Simulation summary

LiH2I [P21/m] was studied in rev-vdW-DF2 (remark: doubtful), where its average nearest-neighbor distance equals 1.800 angstrom, its c-axis lattice parameter equals 9.480 angstrom and its ⟨dNN⟩ (Li site, 2-fold coordination) equals 2.823 angstrom.

CdSnTi₆ [#25] (at the lattice parameters of Ti₆InSn) was studied in r2SCAN, where its average nearest-neighbor distance equals 2.837 angstrom and its ⟨dNN⟩ (Cd site, 12-fold coordination) equals 2.951 angstrom.

Within HSE06+D3, C₃H₃N₇S₃ [#2] (at p = 3 GPa) is found to have an a-axis length of 5.004 angstrom, a cell parameter along the b axis of 8.805 angstrom, a c-axis lattice parameter of 9.617 angstrom, a ρ of 2.026 g/cm^3, an average nearest-neighbor distance of 1.290 angstrom and a minimum first-shell distance around H of 1.031 angstrom.

AgHgNi₂Sc₄ [#166] was studied in r2SCAN, where its single-crystal elastic constant C33 equals 151.6 GPa, its single-crystal elastic constant C44 equals 34.09 GPa, its polycrystalline Poisson's ratio ν (Hill average) equals 0.345, its polycrystalline longitudinal sound velocity equals 4.628 km s⁻¹, its shear sound speed (polycrystalline) equals 2.252 km s⁻¹ and its Debye temperature from elastic constants equals 286.4 K.

Within TASK, BeBiNa [#129] is found to have a me* of 0.29 mₑ.

Within PBEsol, YIn3AlN5 [Imm2] is found to have a me* of 0.10 mₑ.

Within DD-RSH-CAM, BaBi2HfO6 [R3] (on the lattice of SrBi2HfO6) is found to have a calculated minimum direct energy gap of 4.670 eV and a median of the energy distribution of optical transitions of 8.263 eV.

NbRu2Zn [Fm-3m] was studied in HSE06 (remark: doubtful: it includes the strain energy of another functional's geometry), where its formation enthalpy equals -0.43 eV atom⁻¹.

Within PBEsol, RbLiIrCl6 [P-31m] is found to have a volume per atom of 25.6 Å³/atom.

AgMnTiS4 [Imma] (-1.5% biaxial strain in the (001) plane) was studied in HSE06 (remark: doubtful), where its calculated VBM–CBM gap equals 0.27 eV.

Nb2Mo2CN3 [P3m1] (at 4.5 GPa) was studied in r2SCAN, where its volume per atom equals 10.5 Å³/atom.

Within r²SCAN0, CdCu₂Se₃SnTe [#38] (remark: doubtful: it includes the strain energy of another functional's geometry) is found to have a relative energy E_rel (reference: Cm ordering) of 7.553 meV/atom.

Within OFR2, C₃H₃BrO₂ [#36] (at p = 1 GPa) is found to have an orientationally averaged effective hole mass (harmonic average) of 5.070 mₑ and a median of the energy distribution of optical transitions of 8.239 eV.

Within PET-OMat-S (machine-learned potential), AgMgY₂ [#225] is found to have a Debye temperature from elastic constants of 237.8 K.

CuGe₂La₂Ni [#187] (biaxially strained by +2% in the (0001) plane) was studied in PBEsol, where its electronic density of states near the Fermi level (within about 0.2 eV) equals 0.906 states/eV per atom and its mean in-plane stress σ∥ (positive = tensile) equals 2.594 GPa.

Cu2CrGaO4 [P-3m1] (spins 120° spiral) was studied in HSE06, where its calculated VBM–CBM gap equals 2.85 eV. Measurements on CuGa0.5Cr0.5O2 (alloy, rhombohedral delafossite, R-3m) find a band gap of 2.79 eV (film, 300 K, UV-Vis transmittance).